First-principles data

In the lab, unstrained TaNO (P21/c) shows a band gap of 2.4 eV (powder, diffuse reflectance). Within PBE0+SOC, beta-TaNO ((010) biaxial strain, ε = +1.6%) is found to have a calculated band gap of 3.81 eV. Zr2P2O [#12] (-3% biaxial strain in (100), no Poisson relaxation) was studied in GGA-PBEsol, where its calculated band gap equals 0.00 eV. Within LDA, YLaK2O4 [#10] is found to have a calculated band gap of 3.45 eV. MgCa2BaO [#123] (lattice parameters set to BaSr2MgO values) was studied in HSE, where its calculated band gap equals 0.00 eV. Ni2PdSi2 [P4/mbm] was studied in HSE, where its calculated band gap equals 0.00 eV. Experiment gives HgS (F-43m) an optical gap of 0.54 eV (film, absorption edge from transmission and reflection). Within GGA-PBEsol, β-HgS [F-43m] (+3.6% shear strain between [110] and [001]) is found to have a calculated band gap of 0.00 eV. Within HSE, Mg2CdHgSe4 [I-4] is found to have a calculated band gap of 2.04 eV. Within HSE, PtCo2Fe [#123] is found to have a calculated band gap of 0.00 eV. WTa3N4 [#187] was studied in LDA, where its calculated band gap equals 0.00 eV. GaTlF6 [#148] was studied in r²SCAN, where its calculated band gap equals 3.62 eV. Within GW (G0W0@HSE06), GaBP2 [#115] (-1.6% uniaxial strain parallel to [100]) is found to have a calculated band gap of 1.31 eV. Be2SbN3 [#36] (lattice parameters set to Be2PN3 values) was studied in HSE, where its calculated band gap equals 3.81 eV. Within HISS, PdRh [#166] is found to have a calculated band gap of 0.00 eV. Within HSE, ZnMg2O3 [#187] is found to have a calculated band gap of 3.51 eV. IrRh [#164] was studied in vdW-DF3-opt1, where its calculated band gap equals 0.00 eV. Within HSE, CoMn [#51] (+1% biaxial strain in (001), no Poisson relaxation) is found to have a calculated band gap of 0.00 eV.